Calculated properties

rSCAN predicts that Mg2TlAl [F-43m] has a formation energy of 0.16 eV per atom. r2SCAN+D3(BJ) predicts that InGa2Al2As5 [Cm] (-2% equibiaxial strain in (001)) has a calculated smallest direct gap of 1.361 eV. HSE06@PBE gives hafnium oxide (HfO2) [Pca21] a calculated band gap of 6.30 eV. In the lab, HfO2 (P21/c) shows a band gap of 5.9 eV. PET-OMAD-S (machine-learned potential) gives Zr2TiPdSi4 [Pm] a volume of 16.0 Å³ per atom. DFT-PBEsol predicts that NbBGe2 [R3m] (external pressure of 10 GPa) has a density of states within about 0.2 eV of the Fermi level of 0.316 states/eV per atom and a mean Fermi velocity of 6.705 10⁵ m/s. PBE0@PBE predicts that clinopyroxene magnesium metagermanate [C2/c] has a calculated band gap of 5.28 eV. Experiment gives MgGeO3 (Pbca) an optical gap of 5.68 eV (polycrystal, 295 K, diffuse reflectance). GFN1-xTB (tight binding) predicts that Mo3ReS8 [P-6m2] (at 1 GPa) (remark: doubtful: it relaxed to a cell whose proportions differ from the given one's by over 8%) has a calculated band gap of 0.00 eV. DFT (LDA) gives BaSrRu2O6 [Imm2] (-2% equibiaxial strain in (001)) (remark: doubtful) a net magnetic moment of 0.15 μB per atom. DFT-PBEsol gives Hf2Zr2TiN5 [R-3m] (-0.5% biaxial strain in the (0001) plane) a lattice constant a of 3.144 Å, a lattice constant c of 38.82 Å, a density of 9.853 g/cm³, a mean distance to the nearest neighbour of 2.214 Å, a shortest distance from N to its first shell of neighbours of 2.174 Å and a longest distance from N to its first shell of neighbours of 2.289 Å. GLLB-SC gives AgBr [Fm-3m] (on the lattice of AgCl) a calculated band gap of 1.80 eV. In experiments on unstrained AgBr (Fm-3m), the band gap is 2.5 eV (powder, UV-vis diffuse reflectance). PBE+D3 gives Li4PH [I41/a] a mean electron effective mass of 0.33 electron masses. mBJ gives HgZn3S4 [P3m1] (+0.75% biaxial strain in the (0001) plane) a mean electron effective mass of 0.27 electron masses. DFT-PBEsol predicts that Ti3SiO8 [P2/m] has a hole mass (harmonic mean over directions) of 2.004 m_e. DFT-r2SCAN predicts that TaVO5 [Pnma] has a lattice constant a of 11.91 Å, a lattice constant b of 5.560 Å, a lattice constant c of 6.985 Å, a density of 4.477 g/cm³, a mean distance to the nearest neighbour of 1.762 Å and a shortest distance from V to its first shell of neighbours of 1.694 Å. When it is measured, a = 11.86, b = 5.516, c = 6.928 Å (diffraction, on the paper's own axes). rev-vdW-DF2 gives SnMoS4 [P-6m2] (-2.4% equibiaxial strain in (0001)) a mean in-plane stress, positive in tension of -6.073 GPa. MACE-MPA-0+D3(BJ) (machine-learned potential) predicts that HfSnS2Se2 [P3m1] (external pressure of 4 GPa) (remark: without LO-TO splitting) has a highest zone-center phonon frequency of 339 cm⁻¹. RPBE gives aluminum phosphide (AlP) [P63mc] (in the AlAs lattice) a calculated band gap of 1.99 eV. Experiment gives unstrained AlP (zincblende, F-43m) a band gap of 2.42 eV (300 K, indirect). DFT (LDA) gives CdCl2-type NiCl2 [R-3m] (-4.5% biaxial strain in the (0001) plane, other dimensions held) a net magnetic moment of 0.67 μB per atom. DFT (LDA) gives zinc blende mercury telluride (+1.6% [110] uniaxial strain, lateral dimensions fixed) an energy relative to the unstrained cell of 1.871 meV/atom and a uniaxial stress, positive in tension of 1.082 GPa. DFT-PBEsol gives Ti2S3Te [R-3m] a density of states within about 0.4 eV of the Fermi level of 0.339 states/eV per atom. DFT-PBE gives Sc4InAlN6 [C2/m] a calculated smallest direct gap of 1.144 eV. DFT-PBEsol gives W3SeO12 [Pmm2] a density of 6.388 g/cm³, a mean distance to the nearest neighbour of 1.775 Å, a lattice constant a of 5.207 Å, a lattice constant b of 10.42 Å, a lattice constant c of 3.941 Å and a mean distance from the Se site to its 5 nearest neighbours of 1.739 Å. DFT-r2SCAN gives PbSnSTe [Pmm2] (-1.5% equibiaxial strain in (001)) a volume of 30.8 Å³ per atom. revTPSS predicts that Ta6NbC7 [R-3m] (external pressure of 9 GPa) has a density of states within about 0.4 eV of the Fermi level of 0.306 states/eV per atom.